DFT results

According to r2SCAN, AlInN2 (Cm) (+0.75% biaxial strain in the (001) plane) has a longest In–neighbour distance in the first coordination sphere of 2.188 Å.

According to PET-MAD-S 1.6+D3(BJ) (machine-learned potential), Al2In2P3Sb (#35) (P2 site ordering) has a total-energy difference E − E(ordered Cmm2) of 1.187 meV/atom.

At the PBEsol level, ordered Mg0.25Zn0.75O (#115) (+3% axial strain in the [110] direction) shows a lattice parameter along the a axis of 3.262 Å, a cell parameter along the c axis of 8.905 Å, a density of 4.989 g/cm³, a mean nearest-neighbour distance of 1.973 Å, a minimum distance from O to its nearest neighbors of 1.971 Å and a longest O–neighbour distance in the first coordination sphere of 1.978 Å.

At the PBEsol level, a sheet of Mn4Se3Te (+0.75% uniaxial strain along a shortest lattice vector) (remark: doubtful) shows a vacuum work function of 4.18 eV.

According to r2SCAN, sodium ferrite (#12) has a calculated band gap Eg of 1.03 eV.

In the lab, unstrained BaCuSF (P4/nmm) shows an optical gap of 3.2 eV (at about 300 K). According to LDA, barium copper sulfur fluoride (#129) (at the lattice parameters of BaCuSeF) has a calculated band gap Eg of 1.40 eV.

According to PET-OMat-S+D3(BJ) (machine-learned potential), ordered InSe0.75S0.25 (#187) has an incompressibility of 28 GPa.

According to PET-OMAD-S (machine-learned potential), MoTaN2 (#156) has a min. optical phonon freq. at Γ (imag. as negative) of 52.59 cm⁻¹.

At the AM05 level, HgNCl (#14) (pressure: 4 GPa) shows a calculated Eg^dir of 1.582 eV.

At the PBE level, PtNiSi (P3m1) shows an out-of-plane (c-axis) ρλ product of 11.52 10⁻¹⁶ Ω m².

At the PET-OMat-S+D3(BJ) (machine-learned potential) level, Na2Si2Se5 (#63) shows an average volume per atom of 25.8 A^3/atom.

In the lab, In (I4/mmm) shows a volume of 26.14 Å³/atom (diffraction). At the r2SCAN level, bcc indium shows an average volume per atom of 26.6 A^3/atom.

According to RPBE, Si2CGe (#156) (ε_biax = -3% in the (0001) plane) has a mean density of states in a window of roughly ±0.4 eV centred on EF of 0.264 states/eV per atom.

At the PBEsol level, an isolated sheet of hafnium nitride iodide (both in-plane lattice constants changed by +2%) shows a mean nearest-neighbour distance of 2.425 Å, a thickness between the outermost atoms of 6.802 Å, a minimum distance from I to its nearest neighbors of 3.054 Å and a longest I–neighbour distance in the first coordination sphere of 3.745 Å.

At the rigid-ion Morse (force field) level, TiSi2O6 (#5) shows an average volume per atom of 14.4 A^3/atom.

According to PBE, IrTiO4 (#65) (strained +3.6% in shear between [010] and [100]) has a calculated band gap Eg of 0.00 eV.

According to mBJ, ordered Ba0.5Sr0.5F2 (#123) (+2% biaxial strain in (100), no Poisson relaxation) has a calculated band gap Eg of 9.44 eV.

In the lab, RuAl (Pm-3m) shows a volume of 13.39 Å³/atom (diffraction). At the PBEsol level, B2 ruthenium aluminide (#221) shows an average volume per atom of 13.2 A^3/atom.

According to PBEsol, ZnCaO2 (#12) has a VRH shear modulus G of 61.61 GPa, an E_Hill of 158.9 GPa, a Poisson's ratio (Hill) of 0.289, a longitudinal wave velocity of the polycrystalline aggregate of 6.536 km/s and a transverse sound velocity vt of the polycrystalline aggregate of 3.560 km/s.

According to PET-MAD-S 1.6 (machine-learned potential), Nb3Al3C5 (P63/mmc) has a VRH shear modulus G of 135.2 GPa, an E_Hill of 333.4 GPa, an elastic stiffness coefficient c11 of 402.6 GPa, an elastic stiffness coefficient c12 of 161.5 GPa, an elastic stiffness coefficient c13 of 114.6 GPa and an elastic stiffness coefficient c33 of 313.4 GPa.

According to r2SCAN, AlGa2SbAs2 (#8) (ε_biax = +1% in the (001) plane) has a longest Al–neighbour distance in the first coordination sphere of 2.668 Å and a strain component in the direction normal to (001) of -0.716 %.

According to SevenNet-0 (machine-learned potential), thallium hexafluorosilicate (#225) has an E_form of -2.62 eV/atom.

According to PW91, ordered In0.75Ga0.25Se (#121) (remark: doubtful: it includes the strain energy of another functional's geometry) has an E_form of -0.44 eV/atom.

At the PBEsol level, In2GaYN4 (Pm) (+2% uniaxial strain along [001]) (remark: doubtful) shows a hole conductivity effective mass (directional harmonic mean) of 1.802 m₀.